Simulation summary

formula & space group & functional & V/N [A^3/atom] & experiment \\
\hline
hcp La & P63/mmc & r²SCAN & 38.0 & La (Fm-3m): volume = 37.13 Å³/atom (diffraction) \\
YGa2ScN4 & P3m1 & GGA-PBEsol & 13.6 & - \\
O3SnSr & #74 & SevenNet-l3i5 (machine-learned potential) & 13.8 & O3SnSr (Pnma): volume = 13.07 Å³/atom (diffraction) \\
TiCoSi4 & Amm2 & r²SCAN & 12.9 & - \\
L10 AgPd & - & EAM (force field) & 15.7 & - \\
zinc-blende GaN & F-43m & GGA-PBEsol & 11.4 & GaN (P63mc): volume = 11.52 Å³/atom (diffraction) \\
CoFe2 & #67 & PET-OMat-S (machine-learned potential) & 11.4 & - \\
NaCl-type CsH & - & GGA-PBEsol & 30.7 & volume = 32.40 Å³/atom (diffraction) \\
F2Sn & #92 & GGA-PBE & 20.0 & F2Sn (P212121): volume = 18.11 Å³/atom (diffraction) \\
SiSn & Imm2 & r²SCAN & 27.0 & - \\
ordered Ge0.25Si0.75 & #156 & SevenNet-l3i5 (machine-learned potential) & 21.2 & - \\
Ge2O8SiSn & #2 & GGA-PBE & 9.3 & - \\
Ti & P6/mmm & MACE-MPA-0 (machine-learned potential) & 17.0 & Ti (P63/mmc): volume = 17.66 Å³/atom (diffraction) \\
InGaPAs & Pmn21 & SevenNet-0 (machine-learned potential) & 24.8 & - \\
Na3NbO9Ta2 & #164 & GGA-PBE & 12.6 & - \\
MoN2Ti & #164 & SevenNet-0 (machine-learned potential) & 10.0 & - \\
ordered Ge0.5Si0.5O2 & #31 & MACE-MPA-0 (machine-learned potential) & 8.9 & - \\
AsF6Na & #225 & PET-MAD-S 1.6 (machine-learned potential) & 15.9 & - \\
AlBCO & P3m1 & rev-vdW-DF2 & 9.8 & - \\
Be3CdO4 & Amm2 & GGA-PBEsol & 9.4 & - \\
AgBiCs2 & #63 & GGA-PBE & 46.1 & - \\
ordered W0.5Mo0.5 & #12 & r²SCAN & 15.8 & - \\
Pb12S10SeTe & #12 & GGA-PBE & 28.0 & - \\
AlAs2Ga2Sb & #156 & SevenNet-0 (machine-learned potential) & 25.9 & - \\
MoSi6W2 & #12 & GGA-PBEsol & 13.4 & - \\
HfZrP2I2 & Pm & MACE-MPA-0+D3(BJ) (machine-learned potential) & 28.1 & - \\
Cd3S3Se2Zn2 & #1 & PET-OMAD-S (machine-learned potential) & 23.6 & - \\
Al2AsGa3Sb4 & #8 & GGA-PBE & 28.9 & - \\
Al3As3Ga3P2Sb & #157 & GGA-PBEsol & 22.8 & - \\
SrMg2FeH8 & P-3m1 & GGA-PBE & 9.6 & - \\
HfO2 & C2/m & GGA-PBE & 14.7 & HfO2 (P21/c): volume = 11.53 Å³/atom (diffraction) \\
α-NaFeO2-type HfN2Sr & - & PET-MAD-S 1.6 (machine-learned potential) & 14.1 & - \\